DFT results

Bi2TeO6 in Cmce, no. 64, -1% strain applied along the [010] axis; EV93; computed smallest direct gap: 1.819 eV
mu-Co7Mo6; PBEsol; volume: 12.3 Å³/atom; vs observed: volume 12.90 Å³/atom (diffraction)
SiSn in P-3m1, +2% uniaxial strain along [11-20], other dimensions held; r2SCAN; energy relative to the unstrained cell: 4.082 meV/atom; uniaxial stress, positive in tension: 2.379 GPa
In3BP4 in R-3m, no. 166, 6 GPa; HSE06; computed band gap: 0.00 eV
MnSrP in P4/nmm, no. 129, 4.5 GPa; HSE06 (remark: doubtful: the cell isn't fully relaxed); net moment: 1.22 μB/atom
AlAuAg in Cmcm, no. 63; LDA (remark: doubtful: it includes the strain energy of another functional's geometry); energy relative to the Fmm2 order: -12.54 meV/atom
C2H9N11O8 in C2/c, at 1 GPa; r²SCAN+D3(BJ) (remark: doubtful: two programs disagree under rVV10); hole mass (harmonic mean over directions): 4.897 m_e
InMg4Se5 in I4/mmm, no. 139; PET-OMAD-S (machine-learned potential); lowest optical phonon at the zone centre (negative if imaginary): 42.18 cm⁻¹
Mo2TiWTe8 in Imm2, no. 44, +1.2% strain applied along the [010] axis; r²SCAN+rVV10; volume: 26.4 Å³/atom
Pt4VNb3Si4 in Pm, no. 6; MS0; computed band gap: 0.00 eV
AuAg2Pt3Mg6Ba3 in Fmm2, no. 42, +1.5% biaxial strain parallel to (010); PET-OMAD-S (machine-learned potential); volume: 24.0 Å³/atom
CaMn2Sn2 in I4/mmm; PET-OMat-S (machine-learned potential) (remark: not the ground state; doubtful: it relaxed to a cell whose proportions differ from the given one's by over 8%); lowest optical phonon at the zone centre (negative if imaginary): 51.89 cm⁻¹
C8H18As2O4 in C2/m, no. 12, 2 GPa; HSE06+D3; computed band gap: 5.40 eV
NaInO2 (sodium indate) in R-3m, no. 166, -1.6% strain applied along the [1-100] axis; HSE06; computed smallest direct gap: 3.665 eV; energy relative to the unstrained cell: 2.214 meV/atom; uniaxial stress, positive in tension: -3.325 GPa; vs observed: unstrained NaInO2 (R-3m): band gap 3.9 eV (powder)
SiO2 in P21/c, -1% biaxial strain in the (001) plane; PBEsol; volume: 16.0 Å³/atom; vs observed: unstrained SiO2 (P3121): volume 12.62 Å³/atom (diffraction)
MoNiAg2Al6 in Amm2, -3% uniaxial strain along [100]; PBEsol+DMFT; largest lasting moment of a d shell in the paramagnet: 0.085 μB; largest instantaneous moment of a d shell: 1.643 μB; mass enhancement of the quasiparticles: 1.069